DFT results

With r2SCAN+rVV10, we obtain for Ba3Hg3Si2O8 (space group No. 12) a calculated lowest direct bandgap of 2.05 eV.
With HSE06 hybrid DFT, we obtain for YBi(PO4)2 (space group No. 119) a calculated lowest direct bandgap of 6.25 eV.
Calculations on CaSeO2 (space group No. 1) with optB86b-vdW yield a calculated lowest direct bandgap of 2.34 eV.
Calculations on RbSbCl6 (rubidium hexachloroantimonate(V)) (space group No. 15) with HSE06 hybrid DFT yield a calculated lowest direct bandgap of 3.41 eV.
Calculations on Na2SO4 (sodium sulfate) (space group No. 5) with HSE06 hybrid DFT yield a calculated lowest direct bandgap of 7.09 eV.
With HSE06 hybrid DFT, we obtain for SrAg2Se2 (space group No. 164) a calculated lowest direct bandgap of 1.50 eV.
Calculations on WMo4Te4Se6 (space group No. 8) with r2SCAN meta-GGA yield a calculated lowest direct bandgap of 1.27 eV.
With HSE06 hybrid DFT, we obtain for rhombohedral copper(I) iodide (space group No. 166) a calculated lowest direct bandgap of 2.97 eV. As measured, CuI (F-43m) has a band gap of 2.95 eV.
With HSE06 hybrid DFT, we obtain for Tl2Se3 (thallium(III) selenide) (space group No. 15) a calculated lowest direct bandgap of 1.29 eV.
Calculations on Cs2Zn2Te5 (space group No. 12) with r2SCAN+rVV10 yield a calculated lowest direct bandgap of 1.36 eV.
With HSE06 hybrid DFT, we obtain for cubic sodium tetraselenophosphate a calculated lowest direct bandgap of 2.16 eV, a mass per unit volume of 3.50 g cm⁻³ and a decomposition energy (negative if stable) of -18 meV atom⁻¹.
With HSE06 hybrid DFT, we obtain for SmMgCuAs2 (space group No. 156) (remark: 4f levels left out) a calculated lowest direct bandgap of 1.71 eV.
Calculations on β-PbO (space group Pbcm) with HSE06 hybrid DFT yield a calculated lowest direct bandgap of 3.46 eV. When PbO (P4/nmm) is measured, the smallest direct gap is 2.84 eV (300 K, optical absorption).
With HSE06 hybrid DFT, we obtain for Li2VO2N (space group No. 36) a calculated lowest direct bandgap of 3.59 eV.
With HSE06 hybrid DFT, we obtain for wurtzite ZnO (space group P63mc) a calculated lowest direct bandgap of 2.51 eV, a mass per unit volume of 5.66 g cm⁻³ and a decomposition energy (negative if stable) of -961 meV atom⁻¹. Measurements on it find a band gap of 3.3 eV (298 K) and a density of 5.68 g/cm³ (hexagonal (6mm), single crystal).
With r2SCAN+rVV10, we obtain for Li2TeO3 (lithium tellurite) (space group No. 36) a calculated lowest direct bandgap of 3.62 eV.